Calculated properties

optB88-vdW gives BaCu2O2 in No. 141 (+2% biaxial strain in the (001) plane) an atomic volume of 17.2 Å^3/atom. In experiments on unstrained BaCu2O2 (I41/amd), the volume is 16.48 Å³/atom (diffraction).
DFT-PBEsol predicts that Au2In2Sb in No. 164 (+2% biaxial strain in the (0001) plane, other dimensions held) has a strain energy per atom of 8.710 meV per atom and an average in-plane stress (tensile positive) of 2.805 GPa.
HSE06+D3(BJ) predicts that Hf3ZrSe3Te5 in P3m1 (at 1 GPa) has a D(E) averaged from about 0.4 eV below to about 0.4 eV above EF of 0.162 states/eV per atom.
DFT-HSE06 predicts that Al3SiCP2N in No. 1 has a ΔHf of -0.46 eV atom⁻¹.
DFT (LDA) predicts that MnIr2Al4 in No. 166 has a D(E) averaged from about 0.2 eV below to about 0.2 eV above EF of 0.374 states/eV per atom, a spin polarization ratio near the Fermi energy of -21.94 % and a largest single-site spin moment (m_max) of 2.847 μ_B.
DFT-HSE06 gives UCuSn in No. 194 (+3% biaxial strain in the (0001) plane, other dimensions held) a net magnetization of 0.95 μB/atom.
PET-OMAD-S (machine-learned potential) gives Ti2InN MAX phase (+3% biaxial strain in the (0001) plane, other dimensions held) a strain energy per atom of 22.14 meV per atom and an average in-plane stress (tensile positive) of 7.870 GPa.
HSE06+BSE predicts that CdN4H8Cl2 in C2/m has a binding energy of the first direct exciton of 0.889 eV, a lowest optically allowed excitonic transition energy of 5.233 eV, an absorption edge at α = 10 μm⁻¹ of 5.137 eV, an optical reflectivity at a wavelength of 589 nm of 8.261 % and a n(589 nm) of 1.807.